DFT results

Crystal  Symmetry  System  Method  Remark  Result  measured
SnSi$_3$C$_2$Ge$_2$  Amm2  -  r2SCAN meta-GGA  -  V/N 16.4 Å³ per atom  -
NiPtFe  P3m1  -  SevenNet-l3i5 (machine-learned potential)  -  V/N 12.6 Å³ per atom  -
AlGaNP  Pmc2$_1$  (001) in-plane biaxial strain of +1.5%  DFT (PBEsol)  -  strain energy E$_s$ 5.088 meV/atom; average in-plane normal stress (+ tensile, − compressive) 3.587 GPa  -
LiPdIn2  Fm-3m  -  DFT (PBEsol)  -  bulk modulus B$_0$ 82 GPa  -
PtGe$_3$Se$_3$Te  P4/mmm  -2% strain applied along the [110] axis  PET-OMAD-S (machine-learned potential)  -  strain energy E$_s$ 1.188 meV/atom; uniaxial stress (tension positive) -0.927 GPa  -
AgBr  Fm-3m  on the lattice of AgCl  GLLB-SC  -  hole effective mass (harmonic mean over directions) 0.509 m0  unstrained AgBr (Fm-3m): hole mass 0.79 m_e (single crystal, polaron mass; one of two values from band anisotropy, cyclotron resonance)
Zn$_2$CaP$_2$  P$\bar{3}$m1  (0001) in-plane biaxial strain of +2%  PET-MAD-S 1.6 (machine-learned potential)  -  V/N 19.6 Å³ per atom  unstrained Zn2CaP2 (P-3m1): volume 19.31 Å³/atom (diffraction)
rock salt MgS  -  (111)-plane biaxial strain: +2.25%, cell clamped out of plane  DFT (PBEsol)  -  hole effective mass (harmonic mean over directions) 0.476 m0; strain energy E$_s$ 10.07 meV/atom; average in-plane normal stress (+ tensile, − compressive) 3.955 GPa  -
NbP  P6$_3$/mmc  starting from the wurtzite structure  PET-MAD-S 1.6 (machine-learned potential)  -  V/N 19.5 Å³ per atom  -
bulk Janus 3R-MoSSe  -  (0001)-plane biaxial strain: +2%, cell clamped out of plane  DFT (PBE)  -  hole effective mass (harmonic mean over directions) 0.711 m0  -
Ge$_2$Pb$_3$C$_3$Sn$_2$  P3m1  -  MS2  doubtful: it includes the strain energy of another functional's geometry  formation energy per atom 0.92 eV per atom  -
AlLuGa$_2$O$_6$  R3  -1% strain applied along the [0001] axis  DFT (PBE)  -  electron effective mass m* 0.31 m0  -
NbZrHf$_2$O$_8$  P$\bar{4}$m2  (110) in-plane biaxial strain of +0.5%  DFT (PBEsol)  doubtful  density of states N(E) averaged over approximately E$_F$ ± 0.4 eV 0.259 states/eV per atom  -
SnCa$_2$Sb  Amm2  -  PBE+D3(BJ)  -  density of states N(E) averaged over approximately E$_F$ ± 0.2 eV 0.562 states/eV per atom; mean carrier speed at the Fermi energy 4.793 10⁵ m/s  -
ErNbO4 (erbium niobium oxide)  No. 119  -  PET-OMat-S (machine-learned potential)  without LO-TO splitting  maximum zone-center phonon frequency (no LO-TO splitting) 662 cm^-1  -
TiO$_2$  P4$_2$/nmc  -  GW (G0W0@LDA)  -  computed energy band gap 3.91 eV  TiO2 (phase not stated): band gap 3.2 eV (bulk)
B$_3$N$_2$As  Imm2  -  PET-MAD-S 1.6 (machine-learned potential)  -  V/N 8.1 Å³ per atom  -
ordered ZnS$_{0.5}$Se$_{0.5}$  P$\bar{4}$m2  -  revPBE+D3  without LO-TO splitting  maximum zone-center phonon frequency (no LO-TO splitting) 314 cm^-1  -
Ta$_6$CN$_2$  P312  -  PET-OMAD-S (machine-learned potential)  -  minimum optical phonon frequency ω$_{min}$ at the Γ point (imaginary modes negative) 104.5 cm^-1  -
tetragonal TiMg$_2$O$_4$  -  (001)-plane biaxial strain: -4.5%, cell clamped out of plane  DFT-LDA  -  average nearest-neighbor distance 1.881 Å; shortest bond length from O to its first coordination sphere 1.849 Å; distance from O to its farthest first-shell neighbor 2.006 Å  -
CuPt-ordered In$_{0.5}$Ga$_{0.5}$Sb  R3m  -  WC  -  density of states N(E) averaged over approximately E$_F$ ± 0.2 eV 0.021 states/eV per atom  -
AlInSc$_2$O$_6$  P$\bar{6}$m2  keeping the Sc$_2$GaAlO$_6$ lattice  DFT (PBEsol)  doubtful  hole effective mass (harmonic mean over directions) 1.346 m0  -
In3GaS4  -  sheet  r²SCAN+D3(BJ)  doubtful  ionization potential (IP) 6.68 eV  -
fcc Co  -  -  DFT (PBE)  -  single-crystal elastic constant C12 164.0 GPa; single-crystal elastic constant C44 139.1 GPa; max. atomic spin moment m$_s$ 1.682 μB; Poisson's ratio (Hill) 0.291; isotropic aggregate V$_P$ 6.111 km/s; transverse wave speed c$_T$ in a polycrystalline solid 3.318 km/s  C12 160 GPa (298 K), C44 92 GPa (298 K), Poisson's ratio 0.337 (β (fcc), 298 K); Co (P63/mmc): transverse speed of sound 3.04 km/s; Co (cubic close-packed (fcc), nanocrystalline, Fm-3m): ordered moment 1.8 μB (film, 21.6 nm, for Co, 300 K, SQUID magnetometry); Co (fcc + hcp): longitudinal speed of sound 5.749 km/s (polycrystal, cast, mixed 33% fcc and 67% hcp)
ordered Sn$_{0.25}$Ge$_{0.375}$Si$_{0.375}$  Cm  -  optB88-vdW  -  density of states N(E) averaged over approximately E$_F$ ± 0.2 eV 0.046 states/eV per atom  -
GeBi$_2$Te$_4$  -  sheet, biaxially strained in plane by +2%  DFT (PBE)  -  strain energy E$_s$ 5.096 meV/atom; mean normal membrane stress (tension positive) 1.838 N/m  -
Sn$_4$Na$_9$  Cmcm  strained +1.5% in shear between [010] and [001]  DFT (PBE)  -  density of states N(E) averaged over approximately E$_F$ ± 0.4 eV 0.284 states/eV per atom; strain energy E$_s$ 0.132 meV/atom; stress in shear 0.105 GPa  -
Ga$_5$SbAs$_6$  Pmm2  -  GFN1-xTB (tight binding)  -  V/N 24.9 Å³ per atom  -
Al$_2$CTe  R3m  -  DFT (PBE)  without LO-TO splitting  maximum zone-center phonon frequency (no LO-TO splitting) 673 cm^-1  -
InGa$_2$N$_3$  P$\bar{3}$m1  +2% strain applied along the [11$\bar{2}$0] axis  DFT (PBE)  -  V/N 11.0 Å³ per atom  -
MoS$_2$  -  sheet, keeping the TaS$_2$ lattice  r2SCAN meta-GGA  -  density of states N(E) averaged over approximately E$_F$ ± 0.2 eV 0.417 states/eV per atom  -
InCo$_2$Sb  P2$_1$  -  r2SCAN meta-GGA  doubtful: the average over energy may be far from the value at the Fermi level itself, and can even change the other way  density of states N(E) averaged over approximately E$_F$ ± 0.2 eV 0.562 states/eV per atom  -